{"formula": "CaClF", "sg": "P3m1", "xc": "GLLB-SC", "calculated band-gap energy [eV]": 8.58}
{"formula": "CNZr2", "sg": "R-3m", "case": "(11-20) face, t_film = 6.6 Å", "xc": "PBE", "calculated band-gap energy [eV]": 0.00}
{"formula": "WMo", "sg": "P21/m", "case": "(001) surface, 15.4 Å film", "xc": "r2SCAN", "calculated band-gap energy [eV]": 0.00}
{"formula": "MgO4Zn3", "sg": "P3m1", "experiment": "MgO4Zn3 (alloy, P63mc): band gap 3.83 eV (film, optical absorption)", "xc": "HSE06", "calculated band-gap energy [eV]": 2.92}
{"formula": "PtTe", "sg": "P6_3/mmc", "case": "(10-10) face, t_film = 18.3 Å", "experiment": "bulk PtTe (orthorhombic): band gap 0 eV (a metal, no gap)", "xc": "PBEsol", "calculated band-gap energy [eV]": 0.00}
{"formula": "anatase HfO2", "sg": "I4_1/amd", "experiment": "HfO2 (P21/c): band gap 5.9 eV", "xc": "PBE", "calculated band-gap energy [eV]": 4.47}
{"formula": "MoSSe", "sg": "P3m1", "case": "two-dimensional structure, 2 layers thick", "experiment": "MoSSe (P3m1): optical gap 1.68 eV (film, 1 layer, photoluminescence)", "xc": "r2SCAN+D3(BJ)", "calculated band-gap energy [eV]": 1.41}
{"formula": "In2SeS", "sg": "Cm", "xc": "HSE06@PBE", "calculated band-gap energy [eV]": 1.83}
{"formula": "In2N3Sc", "sg": "Cmc2_1", "xc": "PBE", "calculated band-gap energy [eV]": 1.49}
{"formula": "O5Ta2", "sg": "Cmmm", "case": "(100) face, t_film = 7.7 Å", "experiment": "bulk O5Ta2 (phase not stated): band gap 4.2 eV (300 K)", "xc": "PW91", "calculated band-gap energy [eV]": 2.32}
{"formula": "cristobalite-like GeSe2", "sg": "I-42d", "experiment": "GeSe2 (amorphous): optical gap 2.24 eV (298 K, approximate)", "xc": "PBE0", "calculated band-gap energy [eV]": 2.94}
{"formula": "tetragonal SrC2", "sg": "I4/mmm", "case": "(110) surface, 11.6 Å film", "xc": "PBE", "calculated band-gap energy [eV]": 1.73}
{"formula": "zinc-blende CdTe", "sg": "F-43m", "case": "(110) face, t_film = 11.4 Å", "experiment": "bulk CdTe (zincblende, F-43m): band gap 1.49 eV (298 K, direct)", "xc": "HSE06", "calculated band-gap energy [eV]": 2.19}
{"formula": "pyrite-type NiS2", "case": "(110) face, t_film = 7.8 Å", "experiment": "bulk NiS2 (vaesite, Pa-3): band gap 0.27 eV (300 K, approximate value)", "xc": "PBEsol", "calculated band-gap energy [eV]": 0.00}
{"formula": "O8PbSn3", "sg": "Cmmm", "xc": "HSE06@PBE", "calculated band-gap energy [eV]": 1.89}
{"formula": "CdO2Zn", "sg": "R3m", "case": "(11-20) face, t_film = 6.9 Å", "xc": "PBE+D3(BJ)", "calculated band-gap energy [eV]": 0.93}
{"formula": "Ge4SSnTe4", "sg": "Cm", "xc": "WC", "calculated band-gap energy [eV]": 0.36}
{"formula": "GeO8SiSn2", "sg": "Cmm2", "case": "(010) face, t_film = 9.6 Å", "xc": "PBE", "calculated band-gap energy [eV]": 0.80}
{"formula": "HfN2O2W", "sg": "Pc", "case": "(010) face, t_film = 15.1 Å", "xc": "HSE06@PBE", "calculated band-gap energy [eV]": 2.86}
{"formula": "GeN4Si2", "sg": "P2_1/m", "xc": "PBE0@PBE", "calculated band-gap energy [eV]": 5.82}
{"formula": "SnGeSe2", "sg": "Pmc21", "xc": "HSE06@PBE", "calculated band-gap energy [eV]": 1.15}
{"formula": "Pd4S", "sg": "P-42_1c", "case": "(100) face, t_film = 7.7 Å", "xc": "r2SCAN", "calculated band-gap energy [eV]": 0.00}
{"formula": "S8SnTiZr2", "case": "two-dimensional structure", "xc": "HSEsol", "calculated band-gap energy [eV]": 1.42}
{"formula": "Ge4STe3", "case": "sheet", "xc": "HSE06", "calculated band-gap energy [eV]": 0.91}
{"formula": "HfS4Sn", "sg": "C2/m", "case": "two-dimensional structure, 2 layers thick", "xc": "PBEsol", "calculated band-gap energy [eV]": 0.22}
{"formula": "Al3B2P5", "sg": "Imm2", "case": "(100) face, t_film = 5.4 Å", "xc": "PBEsol", "remark": "doubtful: the gap is so narrow that the bands may be crossed or inverted", "calculated band-gap energy [eV]": 0.09}
{"formula": "Bi2OS2", "sg": "P4/nmm", "case": "two-dimensional structure, number of layers: 1", "experiment": "Bi2OS2 (P4/nmm): optical gap 0.99 eV (from a Tauc plot that assumes a direct transition, at an unstated temperature, by diffuse reflectance, on a powder)", "xc": "r2SCAN+D3(BJ)", "calculated band-gap energy [eV]": 1.16}
{"formula": "CdCl4Zn", "sg": "P2/m", "case": "two-dimensional structure, number of layers: 1", "xc": "PBE0@PBE", "calculated band-gap energy [eV]": 6.22}
{"formula": "alpha-Ga2O3", "sg": "R-3c", "experiment": "band gap 5.1 eV (α, corundum)", "xc": "PBE", "calculated band-gap energy [eV]": 2.76}
{"formula": "O8Sn7Zn", "sg": "Cm", "case": "two-dimensional structure, number of layers: 1", "xc": "PBE+D3(BJ)", "calculated band-gap energy [eV]": 2.67}
{"formula": "O2Zr", "sg": "Pca2_1", "case": "(100) face, t_film = 10.6 Å", "experiment": "bulk O2Zr (phase not stated): band gap 5.8 eV (indirect)", "xc": "HSE06@PBE", "calculated band-gap energy [eV]": 5.63}
{"formula": "CdHfO3", "sg": "C2/m", "xc": "PW91", "calculated band-gap energy [eV]": 2.64}